Simulation summary

Task: estimate the LDA result for fcc Co.
Answer: atomic volume 10.1 Å³/atom
In experiments on it, the volume is 11.17 Å³/atom (diffraction).

Q: What does r2SCAN+D3(BJ) give for trigonal Se (space group P3_121, trigonal) (uniaxially strained by +1% along [11-20]) (remark: doubtful: it relaxed to a cell whose proportions differ from the given one's by over 8%)?
A: The atomic volume is 26.9 Å³/atom.
In the lab, unstrained Se (P3221) shows a volume of 27.10 Å³/atom (diffraction).

Q: What does PBE+D3(BJ) give for orthorhombic ordered WSe1.5Te0.5 (space group Imm2, orthorhombic)?
A: The atomic volume is 21.1 Å³/atom.

Q: What does LAK give for NbSiC2 (space group P-4m2)?
A: The atomic volume is 12.7 Å³/atom.